{"compound": "Hf2SrPbO6", "space_group": "#123", "system": "in the unit cell of BaSrHf2O6", "method": "HSE06@PBE", "calculated minimum vertical band gap [eV]": 4.719}
{"compound": "HgCaOS", "space_group": "#186", "method": "r2SCAN", "enthalpy of formation [eV per atom]": -1.58}
{"compound": "Al4MgCoO8", "space_group": "#216", "method": "rigid-ion Morse (force field)", "lowest zone-center optical phonon frequency (negative if imaginary) [1/cm]": 211.7}
{"compound": "Al2NCl", "space_group": "#156", "system": "external pressure of 4 GPa", "method": "r2SCAN", "remark": "doubtful", "DOS within ~0.4 eV of E_F [states/eV per atom]": 0.137}
{"compound": "Nb2FePbO7", "space_group": "#36", "method": "PBE+U", "net magnetization [μB/atom]": 0.36}
{"compound": "Bi2RuFeO6", "space_group": "R3", "system": "+1.2% uniaxial strain along [0001]", "method": "MACE-MPA-0 (machine-learned potential)", "atomic volume [Å^3/atom]": 13.1}
{"compound": "Mo2WNbS8", "space_group": "#8", "system": "external pressure of 1.5 GPa", "method": "GFN1-xTB (tight binding)", "DOS within ~0.4 eV of E_F [states/eV per atom]": 0.318}
{"compound": "TiN (titanium mononitride)", "system": "ε_[111] = +0.8%, uniaxial", "method": "LDA", "atomic volume [Å^3/atom]": 9.2, "experiment": "unstrained TiN (Fm-3m): volume 9.51 Å³/atom (diffraction)"}
{"compound": "Al6CoRhRu4", "space_group": "#99", "system": "+2.25% (001) biaxial strain, out-of-plane dimension fixed", "method": "PBE", "energy relative to the unstrained structure [meV per atom]": 18.49, "average of the two in-plane principal stresses (tension taken as positive) [GPa]": 9.049}
{"compound": "ordered In0.25Sc0.75N", "space_group": "#187", "method": "PBE", "atomic volume [Å^3/atom]": 13.9}
{"compound": "hcp iron", "method": "PBE", "remark": "doubtful", "DOS within ~0.2 eV of E_F [states/eV per atom]": 1.277, "average electron speed at the Fermi level [10⁵ m/s]": 3.592, "Voigt–Reuss–Hill shear modulus [GPa]": 182.1, "isotropic Young's modulus in the Voigt–Reuss–Hill (VRH) scheme [GPa]": 451.9, "elastic stiffness c11 [GPa]": 536.5, "elastic stiffness c12 [GPa]": 175.6, "experiment": "Fe (Im-3m): shear modulus 82 GPa (polycrystal, electrolytic); Fe (α, Im-3m): Young's modulus 200 GPa"}
{"compound": "epsilon-cobalt monosilicide", "method": "PBEsol", "lowest zone-center optical phonon frequency (negative if imaginary) [1/cm]": 203.7}